TPSSh predicts that tetragonal Cu₂SrSnSe₄ [I4̄2m, tetragonal] has a volume of 25 Å³ per atom. r2SCAN+rVV10 gives Cr3MnSe8 [R-3m] (-1.5% biaxial strain in the (0001) plane) a density of states within about 0.4 eV of the Fermi level of 0.427 states/eV per atom, a spin polarisation near the Fermi level of 56.35 %, a largest spin moment on one atom of 3.293 μB, an energy relative to the unstrained cell of 3.346 meV/atom and a mean in-plane stress, positive in tension of -1.649 GPa. SCC-DFTB+LJ (tight binding) predicts that monoclinic C₂₄H₁₆S₂ [P2₁/c, monoclinic] (at p = 2 GPa) has a calculated band gap of 2.0 eV. Experimentally, MgSc2S4 (Fd-3m) has a volume of 21.43 Å³/atom (diffraction). rev-vdW-DF2 predicts that rhombohedral MgSc₂S₄ [R3̄m, rhombohedral] has a volume of 23 Å³ per atom. r²SCAN predicts that trigonal CuAg₂In₂ [P3̄m1, trigonal] has a formation energy of 0.0 eV per atom. HSEsol gives D0a MoNi₃ a calculated band gap of 0.0 eV. GGA-PBEsol predicts that La6InGa2 [P-62m] has a formation energy of -0.4 eV per atom. PET-OMat-S (machine-learned potential) gives hexagonal TaMoSi [P6̄2m, hexagonal] a lowest optical phonon at the zone centre (negative if imaginary) of 82.27 cm⁻¹. r²SCAN predicts that monoclinic BeSnPBi [Cc, monoclinic] has a shear modulus (Hill average) of 38.30 GPa, a Young's modulus (Hill average) of 94.40 GPa, a Poisson's ratio (Hill average) of 0.232, a longitudinal speed of sound in a polycrystal of 4.218 km/s, a transverse speed of sound in a polycrystal of 2.491 km/s and an elastic Debye temperature of 282.0 K. GGA-PBEsol gives tetragonal BaTa₄S₆ [P4/mmm, tetragonal] a lowest optical phonon at the zone centre (negative if imaginary) of 42.65 cm⁻¹. GGA-PBEsol gives Ta2CrFeRu2 [C2/m] a magnetic moment of 0.2 μB per atom. Measurements on unstrained ScN (Fm-3m) find a band gap of 0.9 eV. HSE gives rock-salt ScN [Fm-3m] (-0.75% biaxial strain in the (110) plane) a calculated band gap of 0.8 eV.